| formula | space group | system | method | result | experiment |
|---|---|---|---|---|---|
| TiCoBi | F-43m | - | r²SCAN+DMFT at 600 K with a fixed double counting, paramagnetic | instantaneous local moment (DFT+DMFT) 1.575 μB | - |
| NaLiB2N2H10 | P-1 | - | r2SCAN meta-GGA | bulk elastic modulus 16 GPa | - |
| body-centered tetragonal Li3BN2 | - | - | r2SCAN meta-GGA | cell volume per atom 9 Å^3/atom | Li3BN2 (P42/mnm): volume = 9.45 Å³/atom (diffraction) |
| MnCu5 | C2/m | - | r2SCAN meta-GGA | shear modulus 57 GPa; tensile modulus 150 GPa | - |
| CrVO4 | Cmmm | - | r²SCAN+U | relative volume change on filling with lithium 16.4 %; average Li insertion potential vs. Li metal 2.57 V; energy above the convex hull of competing phases when fully loaded with lithium 91 meV atom⁻¹; incorporated Li content x (atoms/f.u.) 2; average binding energy of interstitial Li 2.57 eV | - |
| FeTh2N3 | Immm | - | r2SCAN meta-GGA | highest magnetic moment on any atom 2.47 μB; saturation magnetization 0.00 T; abs(P(EF)) 0.00 %; energy gain of the FM state over the most stable alternative spin configuration -68 meV per magnetic atom | - |
| MgTiNi | P4/nmm | - | r2SCAN meta-GGA | cell volume per atom 16 Å^3/atom | - |
| SiSe | Fm-3m | - | r²SCAN+rVV10 | calculated density 4.46 g/cc; energy above the convex hull of competing phases 500 meV atom⁻¹; cohesive energy per atom 3.64 eV/atom; density of states at the Fermi energy 0.05 per eV per atom | - |
| Ba8HfTi7O24 | I4mm | - | r2SCAN meta-GGA | calculated E_gap 2.2 eV | - |
| columbite CuNb2O6 | - | - | r²SCAN+U | shear modulus 68 GPa; tensile modulus 175 GPa | - |
| La3SnI3 | I4_132 | element: Sn | r²SCAN+rVV10 | span of ¹¹⁹Sn chemical isomer shifts among the tin sites 0.00 mm/s; ¹¹⁹Sn QS 0.05 mm/s | - |
| Ta2Fe3Ga | P6_3/mmc | - | r2SCAN meta-GGA | shear modulus 106 GPa; tensile modulus 268 GPa | - |
| BaSnF6 | R-3 | - | HSE06 hybrid DFT | calculated E_gap 7.9 eV | - |
| Heusler Co2FeSi (110) | - | - | r2SCAN meta-GGA | workfunction 4.9 eV | - |
| Pd6Au5Ge (123) | Immm | - | r2SCAN meta-GGA | workfunction 5.1 eV | - |
| CaNi2As2 | I4/mmm | - | revTPSS | calculated density 6.36 g/cc; density of states at the Fermi energy 0.48 per eV per atom | - |
| Ta2Al4C5 | R-3m | - | r2SCAN meta-GGA | shear modulus 153.2 GPa; tensile modulus 374 GPa | - |
| Fe4Pt | I4/mmm | (215) surface | r2SCAN meta-GGA | workfunction 4.3 eV | - |
| ZnSnAsP | I2_12_12_1 | - | r²SCAN+rVV10 | calculated density 5.10 g/cc; energy above the convex hull of competing phases 5 meV atom⁻¹; cohesive energy per atom 3.19 eV/atom | - |
| Y3Ru (111) | Pnma | - | r2SCAN meta-GGA | workfunction 2.9 eV | - |
| CdZnGe2As4 | I-4 | - | HSE06 hybrid DFT | calculated minimum direct band gap 0.68 eV; calculated density 5.38 g/cc; energy above the convex hull of competing phases 9 meV atom⁻¹ | - |
| LiTl | Pm-3m | - | r2SCAN meta-GGA | magnetization M 0.0 μB/atom | - |
| aktashite (Cu6Hg3As4S12) | - | - | HSE06 hybrid DFT | calculated minimum direct band gap 1.30 eV; calculated density 5.33 g/cc; energy above the convex hull of competing phases -5 meV atom⁻¹ | density = 5.5 g/cm³ (aktashite) |
| TaMoN | P4/nmm | - | the RPA on the rivals' mixture (on r²SCAN's orbitals) | ΔE_RPA relative to the competing phase mixture 7 meV atom⁻¹ | - |